With PBEsol+DMFT at 600 K with a fixed double counting, paramagnetic, we obtain for PdFe5 (P-3m1, #164) (double counting: fixed, bands: pbesol, kelvin: 600) a DMFT spectral gap in the paramagnetic state of 0.0 eV, a maximum persistent local moment μ_loc (one Cartesian component, paramagnetic DMFT) of 2.39 μ_B and a maximum root-mean-square z component of the instantaneous local moment in DMFT of 2.68 μ_B.

Calculations on La3O4F (Cmcm) with r²SCAN yield a formation energy from the elements of -3.80 eV/atom.

Calculations on Co3MnHfSc (R3m, #160) with r2SCAN+rVV10 yield a shear modulus μ of 55 GPa and a Young's modulus E of 147 GPa.

With r²SCAN, we obtain for rhodium(III) sulfide (Rh2S3) (R-3, #148) a calculated band gap of 0.24 eV. As measured, Rh2S3 (Pbcn) has a band gap of 0.8 eV (300 K, thermal activation).

With r²SCAN, we obtain for Ni3Sr6O11 (Immm, #71) a formation energy from the elements of -2.29 eV/atom.

Calculations on the (100) surface of rutile MgF2 (P42/mnm) with r²SCAN yield an E_surf of 0.88 J m-2.

With rev-vdW-DF2, we obtain for B4CF8 (I-4, #82) a formation energy from the elements of -2.33 eV/atom.

Calculations on V5Li7S12 (P-1, #2) (double counting: fixed, bands: pbesol, kelvin: 600) with PBEsol+DMFT at 600 K with a fixed double counting yield a smaller of the magnetic-ion shares of the valence and conduction band edge states in DMFT, taken as 0 when no gap exists or a wide band sets it of 0.00 %.

Calculations on W4Sb2Se11 (R3) with optB86b-vdW yield a formation energy from the elements of -0.41 eV/atom.

With r²SCAN, we obtain for VMoC (P21/c) a crystallographic density D_x of 7.60 g cm⁻³, a ΔE vs. competing phases of 48 meV per atom, an energy of cohesion of 6.35 eV/atom and a DOS at E_F of 0.49 per eV per atom.

With r²SCAN, we obtain for Ga2MgSiP4 (I-42m, #121) a crystallographic density D_x of 3.18 g cm⁻³, a ΔE vs. competing phases of 18 meV per atom and an energy of cohesion of 3.71 eV/atom.

Calculations on the (110) facet of Mn4TiZr (F-43m, #216) with PBEsol yield an E_surf of 2.98 J m-2.

Calculations on vanadium pentoxide (V2O5) (C2/m, #12) (element: Li) with r²SCAN yield a calculated E_g (Li-filled) of 0.00 eV.

With r²SCAN, we obtain for GaYSrTe4 (I4/mcm, #140) a calculated E_g (direct) of 0.57 eV.

With r²SCAN, we obtain for BaKSb (F-43m, #216) an energy of the ZrBeSi-type phase relative to this phase of -40 meV per atom.

Calculations on Al3Mo2Sr3 (Cmcm, #63) with r²SCAN yield a formation energy from the elements of -0.18 eV/atom.

With r²SCAN, we obtain for Ga3LuO6 (R3, #146) a formation energy from the elements of -2.46 eV/atom.

With r2SCAN+rVV10, we obtain for IrO5As (Pnma, #62) a V/N of 12.5 Å³/atom.

Calculations on PdNbS3 (R-3, #148) with r2SCAN+rVV10 yield a formation energy from the elements of -0.86 eV/atom.

Calculations on the (01-11) facet of mercuric iodide (HgI2) (P-3m1, #164) with r2SCAN+rVV10 yield an E_surf of 0.09 J m-2.

With the learned potential PET-MAD, at its own relaxed structure and not DFT's, we obtain for Mo3YN6 (P63/mcm, #193) a MLIP-relaxed volume of 12.58 Å³/atom, a MLFF-predicted E_form after MLFF relaxation of -0.810 eV/atom and a MLIP energy above competing phases (MLIP-relaxed structures) of -7 meV per atom.

Calculations on the (11-20) facet of arsenic telluride (As2Te3) (P63cm, #185) with r2SCAN+rVV10 yield an ionisation energy of 4.93 eV.

Calculations on Fe4ErGe2 (P42/mnm, #136) with r²SCAN (remark: 4f moments left out) yield a highest magnetic moment on any atom of 2.69 μ_B, a magnetization of 1.10 T, an absolute DOS spin polarization at E_F of 25 % and a min(E_non-FM) − E_FM of 38 meV per magnetic atom.

With r²SCAN, we obtain for AlGe3N5 (C2/m, #12) a crystallographic density D_x of 4.86 g cm⁻³, a ΔE vs. competing phases of 42 meV per atom and an energy of cohesion of 4.80 eV/atom.

With r²SCAN, we obtain for the (0001) facet of VNb3N4 (P63/mmc, #194) a WF of 3.61 eV.

Calculations on the (0001) facet of WVSrBaO6 (R-3, #148) with r²SCAN (remark: may be polar) yield an E_surf of 1.09 J m-2.

With r2SCAN+rVV10, we obtain for Ni2Sb2Se5 (P2/m, #10) a calculated band gap of 0.00 eV.

Calculations on Ni4Sb3Te2 (R-3m, #166) with r²SCAN yield a shear modulus μ of 19 GPa and a Young's modulus E of 51 GPa.

With r2SCAN+rVV10, we obtain for chromium(III) sulfide (Cr2S3) (Pbcn, #60) a calculated E_g (direct) of 0.91 eV. When Cr2S3 (R-3) is measured, the band gap is 0.98 eV (powder, UV-Vis absorption).

With r²SCAN, we obtain for beryllium silicate (Be2SiO4) (Pnma, #62) (spin polarization neglected) a formation energy from the elements of -2.94 eV/atom. Experimentally, Be2SiO4 (R-3) has a formation enthalpy of -2145.6 kJ/mol (298 K).

With r²SCAN, we obtain for the (111) facet of Mo2Ta2C3 (P4/nmm, #129) an E_surf of 1.96 J m-2.

Calculations on K4BN2Cl (C2/m, #12) with r²SCAN yield a calculated band gap of 1.06 eV.